DFT results

| formula | space group | case | method | remark | result | observed |
|---|---|---|---|---|---|---|
| monoclinic phosphorus | P2/m | - | vdW-DF-cx | - | density of states within about 0.4 eV of the Fermi level 0.096 states/eV per atom | - |
| Ti3TaCN | Amm2 | - | MACE-MPA-0 (machine-learned potential) | - | shear modulus (Hill average) 108.6 GPa; Young's modulus (Hill average) 280.2 GPa; Poisson's ratio (Hill average) 0.290; longitudinal speed of sound in a polycrystal 7.015 km/s; transverse speed of sound in a polycrystal 3.816 km/s; elastic Debye temperature 538.9 K | - |
| tetragonal TaV₂Mo₃ | I4/mmm | - | r2SCAN | - | density 10.45 g/cm³; mean distance to the nearest neighbour 2.689 Å; lattice constant a 4.408 Å; lattice constant c 18.67 Å; mean distance from the V site to its 8 nearest neighbours 2.691 Å | - |
| trigonal SrFeCr₂O₈ | P-3m1 | - | PET-OMat-S (machine-learned potential) | - | elastic constant C44 24.05 GPa; Poisson's ratio (Hill average) 0.319; longitudinal speed of sound in a polycrystal 5.175 km/s; transverse speed of sound in a polycrystal 2.670 km/s; elastic Debye temperature 359.1 K | - |
| tetragonal Fe₃GaAl₂ | P4/mmm | - | LDA | - | formation energy -0.4 eV per atom | - |
| tetragonal CoNi₅Cu₄ | P4/mmm | - | SOGGA | doubtful | spin polarisation near the Fermi level -33.12 % | - |
| monoclinic dysprosium disilicate | C2/m | - | HSE12 | - | volume 13 Å³ per atom | Dy2Si2O7 (P-1): volume = 12.03 Å³/atom (293 K, diffraction) |
| PtMg7 | Fm-3m | - | r2SCAN | - | density of states within about 0.2 eV of the Fermi level 0.347 states/eV per atom | - |
| monoclinic CaCd₂S₃ | C2/m | using the CaMg₂S₃ cell parameters | HSE12 | - | mean electron effective mass 0.41 electron masses | - |
| tetragonal Ti₄NbCo₅ | P4/mmm | - | rMS-RPBEl | - | density of states within about 0.2 eV of the Fermi level 0.749 states/eV per atom; spin polarisation near the Fermi level 32.14 %; largest spin moment on one atom 1.153 μB | - |
| tetragonal In₃P₂As | I-4m2 | - | GFN1-xTB (tight binding) | - | volume 27 Å³ per atom | - |
| chalcopyrite-type CuPN₂ | - | - | mTASK | - | hole mass (harmonic mean over directions) 2.333 m_e; median energy of the optical transitions 9.523 eV | - |
| trigonal sulfur | P3₂21 | +4.5% equibiaxial strain in (11-20) | B3LYP | - | theoretical smallest direct gap 3.287 eV | - |
| rhombohedral Mg₃Sn₂S₃Te₂ | R3m | - | PET-OMAD-S (machine-learned potential) | - | formation energy -0.8 eV per atom | - |
| orthorhombic potassium lead tribromide | Pnma | - | SCAN | - | volume 33 Å³ per atom | - |
| orthorhombic TlSr₂BiO₅ | Immm | - | PBEsol | - | volume 17 Å³ per atom | - |
| rhombohedral Co₄Ag | R-3m | - | BEEF-vdW | - | net magnetic moment 1.3 μB per atom | - |
| hexagonal FeCo₅Ge₃ | P6₃/mcm | - | PBEsol+DMFT | - | largest lasting moment of a d shell in the paramagnet 2.276 μB; largest instantaneous moment of a d shell 2.543 μB; mass enhancement of the quasiparticles 2.000 | - |
| hexagonal Hf₃IrAg₂Al₃ | P-62m | under 12 GPa pressure | r2SCAN | - | density of states within about 0.2 eV of the Fermi level 0.551 states/eV per atom | - |
| tetragonal carbon disulfide | P4₂/mnm | under 1.5 GPa pressure | rVV10 | - | mean electron effective mass 0.85 electron masses | - |
| triclinic C₂₈H₂₄N₂O₄S₄ | P-1 | under 2 GPa pressure | r2SCAN+D3(BJ) | - | longest distance from C to its first shell of neighbours 1.478 Å | - |
| HgPbTe2 | P-4m2 | - | vdW-DF-cx | - | volume 41 Å³ per atom | - |
| monoclinic FeCoPdNi | P2/m | - | r2SCAN | - | density of states within about 0.2 eV of the Fermi level 0.686 states/eV per atom; mean Fermi velocity 3.934 10⁵ m/s; spin polarisation near the Fermi level -59.33 %; largest spin moment on one atom 3.081 μB | - |
| tetragonal Cd₃NbAu₄ | P4/mmm | using the Mg₃NbAu₄ cell parameters | PBEsol | - | density of states within about 0.2 eV of the Fermi level 0.399 states/eV per atom | - |
| VW | Pm-3m | - | r2SCAN | - | formation energy -0.1 eV per atom | - |
| tetragonal LuBiK₂F₈ | P4/mmm | - | PBEsol+D3(BJ) | - | mean electron effective mass 0.63 electron masses | - |
| orthorhombic Mn₃Ga | Pmm2 | - | MACE-MPA-0 (machine-learned potential) | - | bulk modulus 85 GPa | - |
| Ge₂SeTe | - | nanosheet | HLE17 | doubtful | electron affinity 4.4 eV | - |
| tetragonal Ti₅Al₃ | I4/mcm | using the Zr₅Al₃ cell parameters | r2SCAN | - | density of states within about 0.4 eV of the Fermi level 0.853 states/eV per atom; spin polarisation near the Fermi level 4.51 %; largest spin moment on one atom 0.693 μB | - |
| monoclinic CdSbO₂F | P2₁/m | -1% axial strain in the [010] direction | HSE06+D3 | - | theoretical smallest direct gap 3.164 eV; hole mass (harmonic mean over directions) 0.797 m_e; energy relative to the unstrained cell 0.474 meV/atom; uniaxial stress, positive in tension -0.999 GPa | - |
| orthorhombic CaIrGeSn | Cmc2₁ | under 2 GPa pressure | HSE06 | - | density of states within about 0.2 eV of the Fermi level 0.276 states/eV per atom | - |
| rhombohedral SrZrN₂ | R-3m | - | r2SCAN | - | lowest optical phonon at the zone centre (negative if imaginary) 83.25 cm⁻¹ | - |